{"compound": "potassium indium selenide (KInSe₂)", "space_group": "C2/c", "experiment": "volume = 31.17 Å³/atom (diffraction)", "method": "B3LYP", "average volume per atom [Å³/atom]": 34}
{"compound": "LiTi₂O₄ spinel", "experiment": "volume = 10.55 Å³/atom (diffraction)", "method": "B3LYP", "average volume per atom [Å³/atom]": 11}
{"compound": "Ce-Ni-Al compound CeNi₂Al₃", "space_group": "P6/mmm", "method": "r2SCAN+D3", "average volume per atom [Å³/atom]": 16}
{"compound": "hexagonal MnPtGa", "space_group": "P63/mmc", "experiment": "volume = 15.08 Å³/atom (diffraction)", "method": "PET-OMat (a learned potential that was trained on PBE), at its own relaxed structure and not DFT's", "average volume per atom [Å³/atom]": 15}
{"compound": "potassium copper niobium sulfide (K₂CuNbS₄)", "space_group": "Fddd", "experiment": "volume = 26.50 Å³/atom (diffraction)", "method": "revTPSS", "average volume per atom [Å³/atom]": 27}
{"compound": "Li(H₂SeO₃)(HSeO₃)", "space_group": "Pc", "experiment": "volume = 10.82 Å³/atom (diffraction)", "method": "revPBE+D3", "average volume per atom [Å³/atom]": 11}
{"compound": "zircon-type ErPO₄", "experiment": "volume = 11.73 Å³/atom (diffraction)", "method": "RPBE", "average volume per atom [Å³/atom]": 12}
{"compound": "GdPd3", "space_group": "Pm-3m", "experiment": "volume = 16.98 Å³/atom (diffraction)", "method": "r2SCAN+D3", "average volume per atom [Å³/atom]": 17}
{"compound": "Sr₂CuO₂Br₂", "space_group": "I4/mmm", "experiment": "volume = 19.50 Å³/atom (diffraction)", "method": "HSE06+D3", "average volume per atom [Å³/atom]": 19}
{"compound": "wurtzite MgTe", "space_group": "P6₃mc", "experiment": "volume = 33.00 Å³/atom (diffraction)", "method": "HSE06 hybrid DFT", "average volume per atom [Å³/atom]": 34}
{"compound": "B2 IrAl", "space_group": "Pm3̄m", "method": "PET-MAD (a learned potential that was trained on r2SCAN), at its own relaxed structure and not DFT's", "average volume per atom [Å³/atom]": 13}
{"compound": "FeAl2O4", "space_group": "Fd-3m", "experiment": "volume = 9.69 Å³/atom (diffraction)", "method": "r2SCAN+D3", "remark": "D3 may have made this false", "average volume per atom [Å³/atom]": 10}
{"compound": "Cs2CuCl4", "space_group": "Pnma", "experiment": "volume = 32.86 Å³/atom (diffraction)", "method": "RPBE", "average volume per atom [Å³/atom]": 40}
{"compound": "ferroelectric LiTaO3", "space_group": "R3c", "experiment": "volume = 10.56 Å³/atom (diffraction)", "method": "HSE06 hybrid DFT", "average volume per atom [Å³/atom]": 10}
{"compound": "Na₂CdGe₂S₆", "space_group": "Cc", "experiment": "volume = 23.99 Å³/atom (296 K, diffraction)", "method": "r2SCAN-L", "average volume per atom [Å³/atom]": 24}
{"compound": "BaCu₂GeS₄", "space_group": "P3₁21", "experiment": "BaCu2GeS4 (P31): volume = 21.65 Å³/atom (diffraction)", "method": "r2SCAN+D4", "average volume per atom [Å³/atom]": 21}